Calculated properties

Within PBE+D3(BJ), monoclinic MoNb3S8 in Cm, monoclinic (-1.2% (100) biaxial strain) is found to have a DOS near EF (about ±0.4 eV) of 0.508 states/eV per atom, a ΔE vs. the undeformed cell of 4.530 meV atom⁻¹ and an average in-plane stress (tensile positive) of -3.127 GPa.

Within rigid-ion Morse (force field), alpha-cristobalite O2Si in P4_12_12, tetragonal is found to have a Voigt–Reuss–Hill shear modulus of 38.93 GPa, a VRH-averaged elastic modulus E of 66.27 GPa, a C11 of 61.06 GPa, a C12 of 8.70 GPa, a C13 of -5.03 GPa and a C33 of 40.62 GPa. Experiment gives it a shear modulus of 39.1 GPa (single crystal, Brillouin scattering), a Young's modulus of 65 GPa (low cristobalite, 296 K), a C11 of 59.4 GPa (single crystal, Brillouin scattering), a C12 of 3.8 GPa (single crystal, Brillouin scattering), a C13 of -4.4 GPa (single crystal, Brillouin scattering) and a C33 of 42.4 GPa (single crystal, Brillouin scattering).

Within LDA, rhombohedral Bi2MnTe4 in R-3m, rhombohedral (uniaxial [11-20] strain of -1.5%) is found to have a magnetization M of 0.7 μB/atom.

Within PBEsol, B2AsSb in P-4m2 is found to have a heat of formation of 0.2 eV atom⁻¹.